DFT results

Experiment gives Lu2Si2O7 (C2/m) a volume of 12.51 Å³/atom (293 K, diffraction). SevenNet-l3i5 (machine-learned potential) predicts that beta-lutetium pyrosilicate has a volume of 13 Å³/atom.

LDA gives IrPd3 (P-6m2) (at 2 GPa) a volume of 14 Å³/atom.